{"formula": "rhombohedral NaBa3SbO6", "sg": "R-3c, no. 167", "xc": "a hybrid's calculation of manganese's light (HSE06 ΔSCF on r2SCAN+U's structure, scaled to measurement)", "energy of Mn⁴⁺'s ²E line [eV]": 1.88}
{"formula": "trigonal LaZrTaO6", "sg": "P312, no. 149", "case": "ion: Mn4+", "xc": "a hybrid's calculation of manganese's light (HSE06 ΔSCF on r2SCAN+U's structure, scaled to measurement)", "energy of Mn⁴⁺'s ²E line [eV]": 1.87}
{"formula": "monoclinic indium titanate (In2TiO5)", "sg": "C2/m, no. 12", "xc": "a hybrid's calculation of manganese's light (HSE06 ΔSCF on r2SCAN+U's structure, scaled to measurement)", "energy of Mn⁴⁺'s ²E line [eV]": 1.83}
{"formula": "orthorhombic InAlO3", "sg": "Pnma, no. 62", "xc": "a hybrid's calculation of manganese's light (HSE06 ΔSCF on r2SCAN+U's structure, scaled to measurement)", "energy of Mn⁴⁺'s ²E line [eV]": 1.80}
{"formula": "layered perovskite Ca3Ti2O7", "xc": "a hybrid's calculation of manganese's light (HSE06 ΔSCF on r2SCAN+U's structure, scaled to measurement)", "energy of Mn⁴⁺'s ²E line [eV]": 1.76}
{"formula": "tetragonal tantalum oxyphosphate (TaO(PO4))", "sg": "P4/n, no. 85", "xc": "a hybrid's calculation of manganese's light (HSE06 ΔSCF on r2SCAN+U's structure, scaled to measurement)", "energy of Mn⁴⁺'s ²E line [eV]": 1.56}
{"formula": "KSr5TaO8", "sg": "Immm", "xc": "a hybrid's calculation of manganese's light (HSE06 ΔSCF on r2SCAN+U's structure, scaled to measurement)", "energy of Mn⁴⁺'s ²E line [eV]": 1.91}
{"formula": "monoclinic Al(OH)2Cl·2H2O", "sg": "C2/c, no. 15", "xc": "a hybrid's calculation of manganese's light (HSE06 ΔSCF on r2SCAN+U's structure, scaled to measurement)", "energy of Mn⁴⁺'s ²E line [eV]": 1.74}
{"formula": "pyrochlore cadmium pyroniobate", "case": "ion: Mn4+", "xc": "a hybrid's calculation of manganese's light (HSE06 ΔSCF on r2SCAN+U's structure, scaled to measurement)", "energy of Mn⁴⁺'s ²E line [eV]": 1.77}
{"formula": "monoclinic lithium orthoniobate (Li3NbO4)", "sg": "P2/c, no. 13", "xc": "a hybrid's calculation of manganese's light (HSE06 ΔSCF on r2SCAN+U's structure, scaled to measurement)", "energy of Mn⁴⁺'s ²E line [eV]": 1.75}
{"formula": "rhombohedral KNb(BO3)2", "sg": "R-3, no. 148", "xc": "a hybrid's calculation of manganese's light (HSE06 ΔSCF on r2SCAN+U's structure, scaled to measurement)", "energy of Mn⁴⁺'s ²E line [eV]": 1.81}